| Compound | Space group | System | Theory | Remark | Mean atomic volume [A^3/atom] | lab value |
|---|---|---|---|---|---|---|
| Pt2Si (diplatinum silicide) | I4/mmm | -2.4% biaxial strain in the (100) plane | HSE06 | - | 15.0 | unstrained Pt2Si (I4/mmm): volume 15.49 Å³/atom (diffraction) |
| AgCuSe4SnZn | I-4 | - | HSE06 | - | 25.0 | - |
| AuO2Sr | C2/m | - | MACE-MPA-0 (machine-learned potential) | - | 16.3 | - |
| Au2F6Ra | Immm | - | PET-MAD-S 1.6 (machine-learned potential) | - | 17.8 | - |
| ordered In0.75Ga0.25Sb | Pmm2 | - | PET-MAD-S 1.6 (machine-learned potential) | - | 33.4 | - |
| Hf3SSe4Te | P3m1 | -0.5% uniaxial strain along [11-20] | rVV10 | - | 26.0 | - |
| Ni2Ta | P6/mmm | - | LAK | - | 13.5 | Ni2Ta (I4/mmm): volume 13.23 Å³/atom (diffraction) |
| AgInSe2 (silver indium selenide) | Pmn21 | - | MS0 | - | 28.3 | AgInSe2 (I-42d): volume 27.00 Å³/atom (diffraction) |
| MoTaW2Zr2 | Amm2 | - | r²SCAN | - | 18.0 | - |
| InNi5Te | P4/mmm | - | r²SCAN+rVV10 | - | 13.8 | - |
| ordered MgS0.5Se0.5 | I-42d | -1% biaxial strain in the (001) plane | PBEsol | - | 24.1 | - |
| Sn2SiC | P3m1 | +2% uniaxial strain along [0001] | r²SCAN | - | 21.7 | - |
| STeW | R3m | +1% biaxial strain in the (0001) plane | rVV10 | - | 22.7 | - |
| Br3CdI3InTl | P1 | - | LDA | doubtful: it relaxed to a cell whose proportions differ from the given one's by over 8% | 32.6 | - |
| Ag2Hf | P4/nmm | at 2.5 GPa | TM | - | 18.1 | - |
| CrTa2V3 | R-3m | - | SCAN+rVV10 | - | 14.4 | - |
| Cl5Cs2NbO | I4mm | - | SevenNet-l3i5 (machine-learned potential) | - | 32.2 | - |
| beta-lead dioxide | - | - | LDA | - | 13.6 | volume 13.87 Å³/atom (diffraction) |
| YVO4 | I41/amd | - | vdW-DF-cx | - | 13.3 | volume 13.28 Å³/atom (diffraction) |
| AgIn2 | Fm-3m | - | HSE06 | - | 24.5 | AgIn2 (I4/mcm): volume 22.17 Å³/atom (diffraction) |
| Ag2Ni2SbSn | P4mm | - | r²SCAN+rVV10 | - | 16.8 | - |
| TaZr2Se6 | P-3m1 | - | r²SCAN+rVV10 | - | 24.3 | - |
| Br5Cs2IZr | I4mm | - | r²SCAN | - | 38.7 | - |
| Zn2SSe | P-4m2 | - | PBEsol | - | 20.7 | - |
| MoNb2Ta3 | Cmmm | - | TM | - | 17.4 | - |
| Cd2Pb2S5Sn | R3m | - | PBEsol | - | 22.8 | - |
| HgAsP | P3m1 | - | vdW-DF2 | - | 30.5 | - |
| alpha-beryllium oxide | - | - | WC | - | 6.9 | volume 6.90 Å³/atom (diffraction) |
| AlTa5 | Cmmm | - | TM | - | 17.5 | - |
| A15 Nb3Rh | - | -0.75% biaxial strain in the (001) plane | r²SCAN-L | - | 17.0 | unstrained Nb3Rh (Pm-3n): volume 16.73 Å³/atom (diffraction) |
| CuV | P4/mmm | - | r²SCAN | - | 12.2 | - |
| HMg2N | R-3m | - | PET-OMAD-S (machine-learned potential) | - | 10.9 | - |